Compound; Symmetry; System; Theory; Atomic volume [Å³ per atom]; observed
manganese bismuth telluride MnBi2Te4; R-3m, #166; -; vdW-DF2; 36.1; volume = 31.69 Å³/atom (diffraction)
InTe; P63/mmc; -; DFT (LDA); 34.2; InTe (Fm-3m): volume = 29.22 Å³/atom (diffraction)
Ni-Cu compound Ni3Cu4; I4/mmm, #139; pressurized to 12 GPa; DFT (PBEsol); 10.3; -
bcc Co; -; -; MACE-MPA-0 (machine-learned potential); 11.1; Co (Fm-3m): volume = 11.13 Å³/atom (291 K, diffraction)